Cd24ZnBe7Se32 (P-43m) | r²SCAN+rVV10 | E_f: -0.7 eV/atom
SrMg6In2 (P4/mmm) | r²SCAN | E_f: -0.2 eV/atom
A15 trimolybdenum silicide | GGA-PBEsol | E_f: -0.4 eV/atom [experimental value: formation enthalpy -116.4 kJ/mol, or -0.3016 eV/atom (298 K, Knudsen effusion)]
Zr2CuSb3 (P-4m2) | r²SCAN | E_f: -0.5 eV/atom
Sc2Fe3Au (R-3m) | r²SCAN | E_f: -0.3 eV/atom
Zn2SbI (I-42d) | r²SCAN+rVV10 | E_f: -0.2 eV/atom
HoBiTe3 (R3m) | r²SCAN+rVV10 | E_f: -0.9 eV/atom
ZnBeGe2N4 (I-4) | r²SCAN | E_f: -0.5 eV/atom